DFT results

Calculations on AuAg14Bi in Amm2 with r2SCAN yield a lattice parameter a of 9.579 Å, a b-axis lattice constant of 5.919 Å and a cell length c of 10.22 Å.
Calculations on tetragonal Sn<sub>4</sub>Hf<sub>3</sub>Cu<sub>4</sub> in I-42m with r2SCAN yield a lattice parameter a of 6.121 Å and a cell length c of 12.21 Å.
Calculations on tetragonal ScMg<sub>23</sub>B<sub>8</sub>N<sub>24</sub> in I4/mmm with r2SCAN yield a lattice parameter a of 8.799 Å and a cell length c of 15.48 Å.
Calculations on Ta replacing Mo (Ta<sub>Mo</sub>) (8-fold site) in tetragonal Mo<sub>4</sub>WNb<sub>3</sub> in P4/mmm (doped with 25% tantalum) with r2SCAN yield a lattice parameter a of 3.210 Å, a cell length c of 13.00 Å, a mean distance between the dopant and its 8 nearest neighbours of 2.853 Å and a per-atom volume change ΔV/V<sub>0</sub> of 1.860 %.
With r2SCAN, we obtain for tetragonal NbTaAg<sub>6</sub>S<sub>8</sub> in P-4m2 a lattice parameter a of 8.582 Å and a cell length c of 6.068 Å.
Calculations on monoclinic InZnF<sub>5</sub> in C2/c with r2SCAN yield a lattice parameter a of 8.702 Å, a b-axis lattice constant of 6.498 Å and a cell length c of 7.307 Å.
With PBEsol, we obtain for ilmenite SnCdO<sub>3</sub> in R-3 a lattice parameter a of 5.482 Å and a cell length c of 14.96 Å. When SnCdO3 (R-3) is measured, a = 5.453, c = 14.96 Å.
With r2SCAN, we obtain for cubic PdPtMgGe in F-43m a lattice parameter a of 6.249 Å.
Calculations on Rh replacing Al (Rh<sub>Al</sub>) in chalcopyrite AlCuTe<sub>2</sub> (1 out of 8) with r2SCAN yield a lattice parameter a of 6.068 Å, a cell length c of 11.79 Å, a mean distance between the dopant and its 4 nearest neighbours of 2.565 Å and a per-atom volume change ΔV/V<sub>0</sub> of -1.098 %.
With r2SCAN, we obtain for orthorhombic AgPtY in Cmcm a lattice parameter a of 4.534 Å, a b-axis lattice constant of 9.627 Å, a cell length c of 5.608 Å, a D<sub>calc</sub> of 10.63 g cm⁻³, an average nearest-neighbor distance of 2.864 Å and a shortest interatomic distance of 2.804 Å.
Calculations on Hf replacing Zr (Hf<sub>Zr</sub>) in tetragonal RhZr<sub>4</sub>Ge in I422 (1 out of 16) with r2SCAN yield a lattice parameter a of 6.600 Å, a cell length c of 5.449 Å, a mean distance between the dopant and its 15 nearest neighbours of 3.228 Å and a per-atom volume change ΔV/V<sub>0</sub> of -0.189 %.
With r2SCAN, we obtain for AlNbC2 in R-3m a lattice parameter a of 3.118 Å, a cell length c of 14.94 Å, a D<sub>calc</sub> of 5.698 g cm⁻³, an average nearest-neighbor distance of 2.183 Å and a shortest interatomic distance of 2.176 Å.
With HSE06, we obtain for Si replacing Al (Si<sub>Al</sub>) in tetragonal AlMg<sub>2</sub>NaS<sub>4</sub> in I-42m (1 out of 8) a lattice parameter a of 5.961 Å, a cell length c of 10.28 Å, a mean distance between the dopant and its 4 nearest neighbours of 2.286 Å and a per-atom volume change ΔV/V<sub>0</sub> of 0.311 %.
Calculations on N replacing S (N<sub>S</sub>) (site 5 of 6) in trigonal Zn<sub>2</sub>HgCd<sub>3</sub>S<sub>6</sub> in P3m1 (1 out of 18) with r2SCAN yield a lattice parameter a of 3.971 Å, a cell length c of 20.05 Å, a mean distance between the dopant and its 4 nearest neighbours of 2.047 Å and a per-atom volume change ΔV/V<sub>0</sub> of -2.698 %.
With r2SCAN, we obtain for Ba2C2Br in C2/c a lattice parameter a of 15.95 Å, a b-axis lattice constant of 4.633 Å, a cell length c of 7.759 Å, a D<sub>calc</sub> of 4.481 g cm⁻³, an average nearest-neighbor distance of 2.300 Å and a ∠(a, c) of the conventional cell of 101.8 degrees.
Calculations on monoclinic Sn<sub>3</sub>Nb<sub>2</sub>S<sub>10</sub> in C2/m with r²SCAN+D3(BJ) yield a lattice parameter a of 32.47 Å, a b-axis lattice constant of 3.574 Å, a cell length c of 5.802 Å, a D<sub>calc</sub> of 4.254 g cm⁻³, an average nearest-neighbor distance of 2.467 Å and a ∠(a, c) of the conventional cell of 90.20 degrees.